When ZrMoN$_2$ (11$\bar{2}$0) (space group P$\bar{6}$m2) (4.5 Å film) is calculated with PET-MAD-S 1.6 (machine-learned potential), the E$_{surf}$ is 1.8 J/m^2.
We ran r2SCAN+rVV10 on a sheet of γ-GaSe (space group R3m) (3 layers) (remark: doubtful) and found that its VBM depth below vacuum is 5.5 eV. In experiments on GaSe (P-6m2), the ionisation energy is 5.4 eV (ultraviolet photoemission in ultrahigh vacuum).
We ran PBEsol on the (100) surface of CoF2 (space group P42/mnm) (4.6 Å film) (remark: doubtful) and found that its calculated band gap is 0.2 eV.
When a (110) film of AuIn2 (about 9 Å thick, with Cd for the outermost Au) is calculated with PBEsol, the calculated band gap is 0.0 eV.
When a neutral Ga vacancy in Ga4Sb3P (space group P-43m) (32-atom cell) is calculated with PBE (remark: doubtful), the density of electronic states g(E) within roughly 0.4 eV on either side of the Fermi level is 0.286 states/eV per atom.
We ran r2SCAN on Al$_2$NP (10$\bar{1}$0) (space group R$\bar{3}$m) (5.5 Å film) (remark: doubtful: it includes the strain energy of another functional's geometry) and found that its E$_{surf}$ is 0.3 J/m^2.
When a P$_\text{C}$ center (next to 3 Nb and 3 Ta) in Ta$_2$NbC$_3$ (space group P$\bar{3}$m1) (1 in 12) is calculated with r2SCAN, the density of electronic states g(E) within roughly 0.4 eV on either side of the Fermi level is 0.325 states/eV per atom.
We ran HSE06@PBE on the (110) surface of anatase-type ZrO2 (space group I41/amd) (4.2 Å film) and found that its VBM depth below vacuum is 6.5 eV.
We ran PBEsol on HfGeO$_4$ (100) (space group Cmmm) (9.7 Å film) and found that its VBM depth below vacuum is 7.7 eV.
We ran PBE on Sn substituting for In in wurtzite InN (space group P63mc) (5.56% Sn) and found that its lattice parameter a is 3.574 Å, its lattice constant c is 5.789 Å, its doped-site bond distance d$_{avg}$, averaged over the 4 nearest neighbours is 2.113 Å and its ΔV$_{atom}$/V$_{atom}$ is 0.284 %.
We ran WC on AgAl (11$\bar{2}$0) (space group P$\bar{6}$m2) (7.3 Å film) and found that its workfunction is 4.1 eV.
We ran PBE on ordered Sc$_{0.5}$Al$_{0.5}$N (110) (space group P4/mmm) (8.7 Å film) and found that its E$_{surf}$ is 1.0 J/m^2.
When ordered Ta$_{0.25}$Nb$_{0.75}$ (space group Fm$\bar{3}$m) is calculated with PBE (remark: doubtful: it includes the strain energy of another functional's geometry), the alloy formation energy referenced to the Im$\bar{3}$m phases of niobium and tantalum is 0.964 meV atom⁻¹.
We ran PBEsol on the (100) surface of PtNiGeSi (space group Pmn21) (3.5 Å film) and found that its mean nearest-neighbour (NN) spacing is 2.363 Å, its height difference between the highest and lowest nuclei in the film is 2.935 Å and its shortest interatomic contact is 2.322 Å.
When ordered Mg$_{0.25}$Zn$_{0.75}$O (11$\bar{2}$0) (space group P3m1) (8.1 Å film) is calculated with PBE (remark: doubtful: it includes the strain energy of another functional's geometry), the E$_{surf}$ is 1.2 J/m^2.
We ran PBE on a Cu$_\text{Pt}^{×}$ center in L12-ordered CuPt$_3$ (32-atom cell, Pt-rich) and found that its energy of formation is 0.6 eV.